Simulation summary

Crystal, Space group, System, experiment, Method, Remark, Result
Bi2Te3, -, "neutral Bi-on-Te antisite (6-fold site) in a sheet, 35-atom cell", -, DFT (PBEsol), doubtful, net spin moment of the cell 0.500 μB; largest spin moment on one atom 0.209 μB
PtIrSi₂, Pmn2₁, "(100)-oriented surface, 5.3 Å thick film", -, vdW-DF-cx, -, work function 5.00 eV
Ge₂SiN₄, R3m, "neutral N monovacancy (V_N) (site 3 of 4), 28-site supercell, all Δμ = 0 relative to the elemental phases", -, DFT (PBE), -, formation energy 2.14 eV
Cs3Sb2I9, P-3m1, -, -, PET-OMat-S (machine-learned potential), -, formation energy -1.04 eV/atom
SnCa, Cmcm, "(010)-oriented surface, 17.2 Å thick film", -, DFT (PBEsol), -, mean distance to the nearest neighbour 3.078 Å; distance between the film's outermost nuclei 14.28 Å; shortest distance between two atoms 2.917 Å
β-InSe, -, "2D form, number of layers: 2", -, PET-MAD-S 1.6+D3(BJ) (machine-learned potential), -, cleavage energy 0.31 J/m2
MoW₂Si₆, C222, "(001)-oriented surface, 19.8 Å thick film", -, PET-OMAD-S+D3(BJ) (machine-learned potential), -, surface energy 2.81 J/m2
vacancy-ordered double perovskite PtCs₂I₆, -, -, volume 38.59 Å³/atom (diffraction), BLYP, -, volume 45.9 Å³/atom